Calculated properties

1. matlockite (PbFCl) in P4/nmm, -2% biaxial strain in the (100) plane: PBEsol static permittivity 34.3
2. tetragonal SmMn2Si2 in #139: PBEsol+U net moment 1.85 μB/atom
3. anti-Ruddlesden-Popper Ca4Sb2O: PBE computed smallest direct gap 1.217 eV
4. α-Si3N4 in P31c, +2.4% uniaxial strain along [0001], other dimensions held: HSE06@PBE computed band gap 6.17 eV; vs measured: unstrained Si3N4 (P31c): optical gap = 5.6 eV (powder, diffuse reflectance edge)
5. monoclinic HfZrTi2O8 in #6: PBE volume 11.8 Å³/atom
6. TiSnSe4, isolated sheet: r2SCAN+SOC computed band gap 0.00 eV
7. orthorhombic CdMnZnS3 in #44: PET-OMat-S (machine-learned potential) (remark: not the ground state) lowest optical phonon at the zone centre (negative if imaginary) 57.27 cm⁻¹
8. orthorhombic Ta2WMo3 in #38: r2SCAN computed band gap 0.00 eV
9. cubic TiCo in #221: LDA (remark: doubtful: it includes the strain energy of another functional's geometry) energy relative to the P-6m2 structure -363.3 meV/atom
10. Al4PAs3 in P-43m, -2% uniaxial strain along [001]: GFN1-xTB (tight binding) volume 21.4 Å³/atom
11. hexagonal NbCu2 in #181: PET-MAD-S 1.6 (machine-learned potential) volume 14.1 Å³/atom
12. HfZr3O8 in C2/m, -1.5% uniaxial strain along [010]: CHGNet 0.3.0 (machine-learned potential) energy relative to the unstrained cell 2.590 meV/atom, uniaxial stress, positive in tension -3.999 GPa
13. monoclinic Au2CuSn in #11: PBEsol volume 17.3 Å³/atom
14. tetragonal CdO in #136: LDA density 6.494 g/cm³, mean distance to the nearest neighbour 2.139 Å, lattice constant a 6.027 Å, lattice constant c 3.616 Å, mean distance from the Cd site to its 4 nearest neighbours 2.172 Å; vs measured: CdO (rock-salt, Fm-3m): density = 8.2 g/cm³
15. hexagonal TaSnS2 in #194: r2SCAN volume 21.0 Å³/atom; vs measured: volume = 20.49 Å³/atom (diffraction)
16. Y2CdSe4 in P3m1, P3m1 order with 75% unlike pairs: PBEsol (remark: doubtful: the gap is so narrow that the bands may be crossed or inverted) computed band gap 0.06 eV
17. Al2PSb in P-4m2, -1.2% uniaxial strain along [100]: PBE computed band gap 0.58 eV
18. cubic Hf4CoIr3Sb4 in #215: r2SCAN lattice constant a 6.232 Å, density 12.60 g/cm³, mean distance to the nearest neighbour 2.661 Å, shortest distance from Ir to its first shell of neighbours 2.711 Å, longest distance from Ir to its first shell of neighbours 2.722 Å
19. hexagonal MoPF in #187: rev-vdW-DF2 density 5.428 g/cm³, mean distance to the nearest neighbour 2.384 Å, lattice constant a 2.844 Å, lattice constant c 12.74 Å, mean distance from the P site to its 12 nearest neighbours 2.889 Å
20. hexagonal Co2NiCu in #187: EAM (force field) volume 11.3 Å³/atom
21. ScAlSi2O7 in C2, +1.5% biaxial strain in the (100) plane, other dimensions held: PBE mean electron mass 1.65 m_e
22. monoclinic Ga4Al4Sb3As5 in #6: PBEsol mean distance from the Sb site to its 4 nearest neighbours 2.611 Å
23. trigonal InYAl2N4 in #156: GW (G₀W₀@PBE) computed band gap 2.30 eV
24. WMoS2Se2, isolated sheet, +3.2% uniaxial strain along the shortest lattice vector: PBE energy relative to the unstrained cell 10.32 meV/atom, uniaxial stress, positive in tension 3.364 N/m